Computed values

| Compound | Space group | System | Functional | Remark | V/N [Å^3/atom] | observed |
|---|---|---|---|---|---|---|
| Ba$_{2}$PbTe$_{3}$ | P$\bar{3}$m1 | - | r2SCAN | - | 41 | - |
| alpha-nitrogen | Pa$\bar{3}$ | P213 before optimization | HSE06+D3 | doubtful: two programs disagree under rev-vdW-DF2 | 21 | - |
| Ga$_{2}$Mg$_{4}$N | I4$_{1}$/amd | - | PET-MAD-S 1.6 (machine-learned potential) | - | 16 | - |
| V$_{4}$W | I4/m | - | MACE-MPA-0 (machine-learned potential) | - | 14 | - |
| Ba3V2O8 | C2/m | - | r2SCAN | - | 16 | Ba3V2O8 (R-3m): volume 15.70 Å³/atom (diffraction) |
| PtSTe | F$\bar{4}$3m | - | r2SCAN | - | 25 | - |
| O$_{10}$Sn$_{3}$Sr$_{4}$ | I4/mmm | - | r2SCAN | - | 14 | - |
| Bi$_{2}$O$_{6}$Ru | C2/m | -0.8% biaxial strain parallel to (100) | PBEsol | - | 13 | - |
| Ge$_{4}$HfV$_{6}$Zr | Amm2 | - | PBEsol | - | 15 | - |
| lead metasilicate | Pm$\bar{3}$m | - | MS2 | - | 10 | PbSiO3 (P2/c): volume 14.93 Å³/atom (diffraction) |
| Pd$_{2}$SnU$_{2}$ | P4/mbm | - | PET-OMat-S (machine-learned potential) | - | 22 | - |
| As$_{2}$Ge$_{2}$HfZr | P4mm | - | PET-OMAD-S (machine-learned potential) | - | 18 | - |